Formula	Symmetry	Case	measured	Functional	Result
SnYNaO4	Pnma	-	-	hybrid DFT (HSE06)	calculated electronic band gap 4.60 eV
AgInAl2As2S2	P-4m2	-	-	r²SCAN+rVV10	V/N 23.1 A^3/atom
ZnS	P42/mnm	-	-	r²SCAN+rVV10	net spin moment 0.00 μB per atom
Ta4TeSe7S	P3m1	-	-	r²SCAN+D4	V/N 27.0 A^3/atom
bismuth oxide	P4/nmm	orbitals: Bi O	-	r²SCAN+D4	calculated difference between the minimum direct gap and the fundamental band gap of the freestanding monolayer 0.46 eV; ionisation energy of a free-standing layer 3.47 eV; work function difference ΔΦ between the two faces of a free-standing layer 0.00 eV; calculated band gap increase from bulk to freestanding monolayer 0.46 eV; net sheet magnetisation of a free-standing layer 0 μB per nm²
GaZn2CuTe4 (1 1 0) surface	Pmn2_1	-	-	DFT (r2SCAN)	ionisation energy 5.11 eV
Cu4Pd2CsP2	P4/mmm	-	-	DFT (r2SCAN)	V/N 18.9 A^3/atom
Sc8La8SbAsSe20Br2	P1	-	-	DFT (r2SCAN)	V/N 26.4 A^3/atom
Ga2TeSe	Pmma	-	GaTe0.5Se0.5 (alloy, monoclinic, C2/m): band gap = 1.8 eV (nanostructure, photoluminescence)	HSE06+D3	calculated electronic band gap 1.07 eV
sillenite-type AlBi12O20	-	-	-	r²SCAN+rVV10	shear modulus of elasticity 33 GPa; modulus of elasticity 85 GPa
InMgCaSiAs	P3m1	-	-	DFT (r2SCAN)	ρ 3.93 g/cm3; signed distance to the hull of all other phases (positive above) 81 meV/atom; E_coh per atom 3.41 eV per atom
Ca2SrGeI2	Fddd	-	-	r²SCAN+rVV10	E_form -1.31 eV per atom
Cu2Ti3O7	P-1	-	-	DFT (r2SCAN)	calculated electronic band gap 1.24 eV
AgIn2AlSb2Te2	P-4m2	(001) surface	-	r²SCAN+rVV10	surface energy 0.30 J/m²
Mg5Sn3P6Te2	I-43m	(110) surface	-	r²SCAN+rVV10	ionisation energy 5.24 eV
Re4NbTa3 (3 1 4) surface	I4/mmm	-	-	DFT (r2SCAN)	work function Φ 4.10 eV
PtBeBr6	P1	-	-	DFT (r2SCAN)	V/N 30.1 A^3/atom
PdPtHg2Bi2	P-1	-	-	r²SCAN+rVV10	shear modulus of elasticity 22 GPa; modulus of elasticity 60 GPa
CdMgSi2P4	Pc	-	-	hybrid DFT (HSE06)	calculated electronic band gap 2.46 eV
N3H12NaSn4F12	P1	-	-	derived from HSE06, and from the study of self-trapping (r²SCAN+rVV10, with the carrier's self-interaction removed), with any spin-orbit correction	calculated conduction band minimum relative to the small hole polaron level, with any spin-orbit correction to E_g 1.84 eV
Zr10Rh9Bi10	C222	-	-	DFT (r2SCAN)	ρ 10.05 g/cm3; signed distance to the hull of all other phases (positive above) 40 meV/atom; E_coh per atom 5.21 eV per atom; DOS at the Fermi level 0.12 per eV per atom
Zr2Ge2SbTe	P4/nmm	-	-	DFT (r2SCAN)	E_form -0.77 eV per atom
W11Cu21Se4S40	P1	-	-	hybrid DFT (HSE06)	calculated electronic band gap 0.19 eV
Bi4CaSi3O13 (0001) surface	P6_3	-	-	DFT (r2SCAN)	surface energy 0.92 J/m²